Compound; Space group; Case; experiment; Functional; Result
TaMoS2Se2; P-6m2; Re substituting for Ta, 1 in 4; -; PBE+D3(BJ); density of states within about 0.4 eV of the Fermi energy 0.234 states/eV per atom
Au; Fm-3m; -; shear modulus = 27 GPa, Young's modulus = 79 GPa (fcc, 293 K, annealed), C11 = 187 GPa (fcc, single crystal), C12 = 162 GPa (fcc), C44 = 42 GPa (fcc, 298 K); optB88-vdW; "density of states within about 0.4 eV of the Fermi energy 0.327 states/eV per atom; shear modulus (VRH average) 18.47 GPa; VRH-averaged elastic modulus E 53.17 GPa; C11 159.4 GPa; C12 138.5 GPa; C44 27.05 GPa"